DFT results

crystal & symmetry & method & result & experiment \\
\hline
thiospinel zinc thiochromite & - & r2SCAN meta-GGA & volumetric mass density 3.950 g/cm³; mean nearest-neighbour distance 2.353 angstrom; lattice parameter a 10.00 angstrom; mean distance between the zinc site and the 4 closest atoms 2.331 angstrom & density = 4.045 g/cm³ (kalininite, spinel, natural mineral with minor Cu, V and Sb, calculated from X-ray cell), a = 9.974 Å (diffraction) \\
Ga2AlNAs2 & Imm2 & DFT (PBEsol) & volumetric mass density 5.075 g/cm³; mean nearest-neighbour distance 2.215 angstrom; lattice parameter a 3.710 angstrom; lattice parameter b 3.784 angstrom; unit-cell parameter c 15.39 angstrom; mean distance between the nitrogen site and the 4 closest atoms 2.068 angstrom & - \\
ZnInGe & F$\bar{4}$3m, No. 216 & DFT (PBEsol) & volumetric mass density 6.406 g/cm³; mean nearest-neighbour distance 2.771 angstrom; lattice parameter a 6.400 angstrom; mean distance between the zinc site and the 4 closest atoms 2.771 angstrom & - \\
Te$_2$Nb$_2$O$_9$ & Fdd2, No. 43 & DFT (PBEsol) & volumetric mass density 5.359 g/cm³; mean nearest-neighbour distance 1.874 angstrom; lattice parameter a 7.032 angstrom; lattice parameter b 28.78 angstrom; unit-cell parameter c 7.166 angstrom; mean distance between the niobium site and the 5 closest atoms 1.945 angstrom & - \\